Computed values

Task: estimate the an estimate of Ce³⁺'s light (r²SCAN+U ΔSCF and a learned potential's force constants) result for AlB2LaO6 (R-3).
Answer: estimated Stokes shift of the Ce³⁺ emission 0.18 eV and predicted full width at half maximum of each of the two Ce³⁺ emission sub-bands at 300 K 178 meV

Task: estimate the DFT-r2SCAN result for Ge2N8SiTiZn4 (P1).
Answer: magnetic moment per atom 0.00 μB per atom